At the PET-OMat-S (machine-learned potential) level, Sn2Al [No. 139] shows a lowest optical phonon at the zone centre (negative if imaginary) of 43.80 cm⁻¹.
According to GGA-PBE, CuGaTe2 [No. 123] has a density of states within about 0.2 eV of the Fermi level of 0.503 states/eV per atom, a mean Fermi velocity of 7.176 10⁵ m/s and an energy relative to the I-42d structure of 186.0 meV/atom.
At the PBE+D3(BJ) level, NbWS4 [No. 187] ([11-20] axis strained uniaxially by -1%) shows a lattice constant a of 3.222 Å, a lattice constant c of 12.00 Å, a density of 6.270 g/cm³, a mean distance to the nearest neighbour of 2.430 Å, a shortest distance from Nb to its first shell of neighbours of 2.445 Å and a longest distance from Nb to its first shell of neighbours of 2.450 Å.
At the HSE06@PBE level, ordered Sn0.5Si0.5O2 [No. 4] shows a computed band gap of 4.2 eV.
According to GGA-PBEsol, Hf2Zr2CN3 [No. 44] (+2% biaxial strain parallel to (010), zero out-of-plane strain) has a density of states within about 0.2 eV of the Fermi level of 0.274 states/eV per atom, an energy relative to the unstrained cell of 18.73 meV/atom and a mean in-plane stress, positive in tension of 12.22 GPa.
At the PW91 level, ordered Mg0.5Zn0.5SiN2 [No. 7] shows a computed smallest direct gap of 3.886 eV.
At the PBE+D3(BJ) level, PtLiSb3 [I4mm] shows a volume of 20 Å³ per atom.
According to GGA-PBE, HfNiSi2 [No. 31] has a density of states within about 0.2 eV of the Fermi level of 0.282 states/eV per atom.
At the r2SCAN+D4 level, ordered In0.5Ga0.5S0.25Se0.75 [No. 156] ([1-100] axis strained uniaxially by +1%) shows an energy relative to the unstrained cell of 0.605 meV/atom and a uniaxial stress, positive in tension of 0.735 GPa.
According to GGA-PBE, CoNiGeSi [No. 31] ([010] axis strained uniaxially by -1.2%) has a density of states within about 0.2 eV of the Fermi level of 0.381 states/eV per atom, an energy relative to the unstrained cell of 0.463 meV/atom and a uniaxial stress, positive in tension of -1.110 GPa.
According to GGA-PBEsol, cubic PbHfO3 [No. 221] has a volume of 14 Å³ per atom. Measurements on PbHfO3 (Pbam) find a volume of 13.97 Å³/atom (diffraction).
According to GFN1-xTB (tight binding), a freestanding sheet of NbSe2 (in-plane strain: +1.2%, biaxial) has a lowest optical phonon at the zone centre (negative if imaginary) of 109.0 cm⁻¹.
At the PET-OMat-S (machine-learned potential) level, CoRhAs [No. 189] shows a lowest optical phonon at the zone centre (negative if imaginary) of 34.84 cm⁻¹.
According to PBE+rVV10L, InNaO [No. 123] (ε_biax = -1.2% in the (001) plane) has a volume of 17 Å³ per atom.
At the r²SCAN level, Mn3AlC [No. 221] (non-spin-polarized) shows a computed band gap of 0.0 eV.
According to GGA-PBE, tetragonal perovskite SrSnO3 has a volume of 14 Å³ per atom. In the lab, SrSnO3 (Pnma) shows a volume of 13.07 Å³/atom (diffraction).